{"compound": "farringtonite magnesium orthophosphate", "method": "AM05", "calculated min. direct gap [eV]": 5.32}
{"compound": "monoclinic molybdenum(IV) oxide", "space_group": "#14", "method": "r²SCAN+U", "formation energy per atom [eV per atom]": -2.1, "expt.": "formation enthalpy = -588.9 kJ/mol (298 K)"}
{"compound": "1T-vanadium(IV) selenide", "method": "rev-vdW-DF2", "a-axis lattice constant [Å]": 3.335, "unit-cell parameter c [Å]": 6.147, "expt.": "a = 3.348, c = 6.122 Å (CdI2 type)"}
{"compound": "Cd12Ge17B8O58", "space_group": "P-4", "system": "on the r2SCAN structure", "method": "r²SCAN0", "calculated min. direct gap [eV]": 5.13}
{"compound": "δ′-LiAl3", "space_group": "#221", "method": "vdW-DF-cx", "average volume per atom [A^3/atom]": 16}
{"compound": "germanium-I", "method": "optB88-vdW", "B0 [GPa]": 59, "expt.": "bulk modulus = 77 GPa (experimental reference value)"}
{"compound": "cristobalite-like boron orthophosphate", "method": "SCAN", "formation energy per atom [eV per atom]": -2.5}
{"compound": "phenacite-type trigermanium tetranitride", "system": "single point on the r2SCAN geometry", "method": "diffusion Monte Carlo", "E_coh [eV per atom]": 4.70}
{"compound": "tetragonal bismuth(III) oxychloride", "space_group": "#129", "method": "DFT (PBE)", "a-axis lattice constant [Å]": 3.909, "unit-cell parameter c [Å]": 8.185, "expt.": "a = 3.883, c = 7.347 Å (tetragonal)"}
{"compound": "double perovskite lanthanum magnesium titanate", "system": "single point on the r2SCAN geometry", "method": "r²SCAN with independent particles and HSE06's gap, where absorption reaches 1 per μm", "calculated optical energy gap [eV]": 5.09}
{"compound": "brown phase BaNd2CuO5", "system": "at the r2SCAN+D4 geometry", "method": "hybrid DFT (HSE06)", "remark": "on the structure from r²SCAN+D4, of the electrons alone, at long wavelengths", "n": 2.11, "refractive index anisotropy (Δn)": 0.0234}
{"compound": "tetragonal Nb5Ge3", "method": "DFT (LDA)", "average volume per atom [A^3/atom]": 16}
{"compound": "Co3Al2Si3O12", "space_group": "#230", "method": "DFT (r2SCAN)", "rigidity modulus μ of the isotropic aggregate [GPa]": 94.3, "ν_iso": 0.282, "C11 [GPa]": 315, "C12 [GPa]": 119, "C13 [GPa]": 119, "C33 [GPa]": 315}
{"compound": "LaPt", "space_group": "#63", "method": "optB86b-vdW", "average volume per atom [A^3/atom]": 25}
{"compound": "pyrite ferrous disulfide", "system": "single point on the r2SCAN geometry", "method": "r²SCAN with independent particles and r²SCAN's gap, where absorption reaches 1 per μm", "remark": "by direct transitions alone, 0.83 eV above the indirect gap", "calculated optical energy gap [eV]": 1.75}
{"compound": "Pd2ZrSn", "space_group": "#225", "method": "MACE-MPA-0 (a learned potential that was trained on PBE), at its own relaxed structure and not DFT's", "average volume per atom [A^3/atom]": 18}
{"compound": "Heusler Ni2ZrSn", "method": "DFT (r2SCAN)", "formation energy per atom [eV per atom]": -0.5}
{"compound": "trinickel diborate kotoite", "method": "r²SCANh", "remark": "in its own antiferromagnetic order", "magnetic moment per atom [μB per atom]": 0.0}
{"compound": "rock-salt uranium(II) oxide", "system": "after r2SCAN+U structural relaxation", "method": "hybrid DFT (HSE06)", "calculated VBM–CBM gap [eV]": 0.0}
{"compound": "delta-AuSn", "space_group": "P63/mmc", "method": "optB88-vdW", "formation energy per atom [eV per atom]": -0.2, "expt.": "formation enthalpy = -30.5 kJ/mol (at 273 K, by metal solution calorimetry)"}
{"compound": "CsCdInTe3", "space_group": "#15", "method": "PBE0", "a-axis lattice constant [Å]": 12.729, "b-axis length [Å]": 12.729, "unit-cell parameter c [Å]": 24.729, "beta [deg]": 97.39}
{"compound": "Li2O", "space_group": "Fm-3m", "method": "DFT (LDA)", "a-axis lattice constant [Å]": 4.493, "expt.": "a = 4.628 Å (antifluorite)"}
{"compound": "perovskite sodium trifluoromanganate", "method": "rVV10", "remark": "in its own antiferromagnetic order", "magnetic moment per atom [μB per atom]": 0.0}
{"compound": "diamond cubic Si", "space_group": "Fd-3m", "method": "RPBE", "rigidity modulus μ of the isotropic aggregate [GPa]": 62.1, "Young's modulus of a randomly oriented polycrystal [GPa]": 150, "ν_iso": 0.206, "C11 [GPa]": 149, "C12 [GPa]": 52.9, "C13 [GPa]": 52.9, "expt.": "shear modulus = 64.1 GPa, Young's modulus = 169 GPa (diamond, 298 K, in the (111) plane), Poisson's ratio = 0.28 (298 K), C11 = 166 GPa (single crystal, 300 K), C12 = 63.9 GPa (cubic, single crystal, 298 K), C13 = 63.9 GPa (single crystal, literature standard; sample axes, axes 1 and 2 not cube axes)"}